defect chalcopyrite CdGa2S4 (I-4)
functional: r2SCAN
E_form: -0.85 eV/atom

monoclinic Cr4O11 (No. 12)
functional: r²SCAN+U
theoretical minimum direct energy gap: 1.37 eV

BeCO3 (P3121)
functional: HSE06
mean atomic volume: 8.7 Å³ per atom

tetragonal LuAcO3 (No. 140)
functional: PBEsol
net magnetization: 0.00 μ_B/atom

orthorhombic YFe2B2 (No. 70)
functional: PBE
E_form: -0.41 eV/atom

tetragonal Na3Ag2Br5 (No. 139)
functional: HSEsol
net magnetization: 0.00 μ_B/atom

rhombohedral Ti2TaB6 (No. 166)
functional: PBE
E_form: -0.97 eV/atom

rhombohedral Li2BeOF2 (No. 160)
functional: PBE0
mean atomic volume: 7.5 Å³ per atom

Rb2CuTaS4 (Fddd)
functional: PBE
mean atomic volume: 29.8 Å³ per atom
measured: volume 28.19 Å³/atom (diffraction)

hexagonal BaZnCrO4 (No. 173)
functional: PBE
maximum on-site magnetic moment: 1.42 μ_B
magnetization: 0.20 T
magnetic energy difference ΔE = E_other − EFM (lowest-energy other order): 2 meV per magnetic atom

lautite (CuAsS) (Pnma)
functional: HSE06
theoretical band gap: 0.58 eV

Be(BF4)2 (P4/ncc)
functional: r2SCAN
density: 2.21 g/cc
energy relative to competing phases: 33 meV atom⁻¹
cohesive energy: 5.21 eV/atom

ReNF (Pna21), no spin
functional: r2SCAN
mean atomic volume: 11.2 Å³ per atom

YMo(BO3)2 (R-3)
functional: r²SCAN+U
maximum on-site magnetic moment: 1.83 μ_B
magnetization: 0.00 T
magnetic energy difference ΔE = E_other − EFM (lowest-energy other order): -1 meV per magnetic atom

tetragonal ThSbAs (No. 129)
functional: r²SCAN+rVV10
E_form: -1.17 eV/atom

tetragonal LaNi2Si2 (No. 139)
functional: PBE
E_form: -0.78 eV/atom